Computed values

When Ti2WPt [#225] (on the lattice of Ti2WCu) is calculated with MS-B86bl (remark: doubtful), the avg. Fermi velocity v_F is 3.776 10⁵ m/s.
We ran r2SCAN on Ge4SSeTe2 [#160] (-1.5% biaxial strain in the (0001) plane, other dimensions held) (remark: without LO-TO splitting) and found that its top zone-centre optical mode is 247 cm⁻¹.
We ran r2SCAN+D3(BJ) on LiLa2AuO2Te2 [#115] (+1.5% biaxial strain in the (001) plane) and found that its static k value is 21.
When MoTa2W3 [#10] is calculated with PBEsol, the formation energy is -0.1 eV/atom.
When Pd2Ga2Al [#164] is calculated with r2SCAN, the density of states N(E) averaged over approximately E_F ± 0.2 eV is 0.222 states/eV per atom, the unscreened plasma energy averaged over polarisation directions is 5.945 eV, the basal-plane Drude plasma energy ħω_p is 6.221 eV, the Drude plasma energy ħω_p along the c axis is 5.351 eV, the direction-averaged resistivity scaling figure of merit (ρ_0λ) is 14.26 10⁻¹⁶ Ω m² and the ρ_0λ within the basal plane is 13.18 10⁻¹⁶ Ω m².
We ran HSE06 on V3CrSe8 [P-3m1] (remark: doubtful: it includes the strain energy of another functional's geometry) and found that its ΔE_mix vs. P-3m1 VSe2 and P-3m1 CrSe2 is -6.017 meV atom⁻¹.
When Mg3ZnO4 [#123] is calculated with r2SCAN+D4, the theoretical minimum direct energy gap is 4.391 eV.
We ran HSE06 on Ca2CdO3 [#71] and found that its theoretical VBM–CBM gap is 2.1 eV.
When NiAg3 [#12] is calculated with HSE06 (remark: doubtful), the spin polarization around the Fermi energy is -5.14 % and the max. Γ phonon freq. (computed cell) is 194.5 cm⁻¹.
When Hg2Zn2Se3Te [Cm] (-2.4% biaxial strain in the (001) plane) is calculated with PBEsol, the lowest zone-center optical phonon frequency (negative if imaginary) is 18.47 cm⁻¹.
We ran PBEsol on BaSrTe2 [R-3m] and found that its lowest zone-center optical phonon frequency (negative if imaginary) is 80.81 cm⁻¹, its average κ_L at room temperature is 6.078 W/(m K), its phonon thermal conductivity perpendicular to the c-axis at room temperature is 6.007 W/(m K), its c-axis component of the lattice thermal conductivity tensor at room temperature is 6.218 W/(m K) and its directionally averaged lattice thermal conductivity at room temperature without isotope scattering is 6.241 W/(m K).
When IrPdMg2 [#225] is calculated with vdW-DF2, the volume is 16 Å3/atom.
When Ge3Si2C [P3m1] is calculated with r2SCAN+SOC, the formation energy is 0.3 eV/atom.
When TaNi5 [#65] (-0.75% biaxial strain in the (001) plane) is calculated with mBEEF, the theoretical VBM–CBM gap is 0.0 eV.
When VNb3C2N2 [#123] is calculated with r2SCAN, the density of states N(E) averaged over approximately E_F ± 0.2 eV is 0.510 states/eV per atom.
We ran r2SCAN on Ta5Ru [#12] (+3% uniaxial strain along [010]) and found that its unit-cell edge length a is 10.20 Å, its unit-cell edge length b is 3.341 Å, its lattice parameter c is 6.444 Å, its ρ_calc is 16.09 g/cm³, its mean NN distance is 2.791 Å and its shortest Ta–neighbor distance in the first coordination shell is 2.786 Å.
When KLuO2 [#160] is calculated with PET-OMat-S (machine-learned potential), the volume is 16 Å3/atom.
When SnHfO3 [#160] (started as R3c) is calculated with r2SCAN, the ⟨ε_∞⟩ is 5.208, the polarization-averaged long-wavelength refractive index is 2.282 and the birefringence (n_e − n_o) is -0.089.
We ran HSE06 on Cu2ZnSnSeTe3 [#8] (+1% biaxial strain in the (001) plane) (remark: doubtful) and found that its theoretical minimum direct energy gap is 0.549 eV.
When CaMg2P2O8 [P-3] is calculated with PBEsol (remark: without LO-TO splitting), the top zone-centre optical mode is 1166 cm⁻¹.
When TiPtS2Se2 [P-3m1] is calculated with rev-vdW-DF2, the density of states N(E) averaged over approximately E_F ± 0.2 eV is 0.366 states/eV per atom.
We ran HSE06 on Lu2C3N6 [R-3c] (remark: without LO-TO splitting) and found that its top zone-centre optical mode is 2308 cm⁻¹. Experiment gives it a highest zone-centre phonon of 2080 cm⁻¹ (infrared).
We ran HSE06 on BaSrHgSb2 [#36] and found that its theoretical minimum direct energy gap is 0.591 eV.
We ran LDA on Ag2ZnGeS2Se2 [Fmm2] (remark: without LO-TO splitting) and found that its top zone-centre optical mode is 342 cm⁻¹.
We ran HSE06 on InAl3N3P [P3m1] (remark: without LO-TO splitting) and found that its top zone-centre optical mode is 748 cm⁻¹.
We ran LDA on Rb2AuCl [#63] (+2.4% uniaxial strain along [010]) and found that its theoretical VBM–CBM gap is 0.4 eV.
When CuGaGe [P4/nmm] is calculated with optB86b-vdW, the volume is 17 Å3/atom.
We ran PBEsol on RbGaAsH [#156] and found that its bulk elastic modulus is 34 GPa.
When In4PAs2Sb [#111] is calculated with PBEsol, the volume is 29 Å3/atom.
When Rb2SnBrI3 [#71] is calculated with r2SCAN+D3(BJ)-ATM, the average electron effective mass is 0.13 mₑ.
We ran r2SCAN-L on Sc4InGeC2 [#187] and found that its density of states N(E) averaged over approximately E_F ± 0.2 eV is 0.355 states/eV per atom.
When LaNaS2 [R3m] is calculated with PBEsol (remark: without LO-TO splitting), the top zone-centre optical mode is 248 cm⁻¹.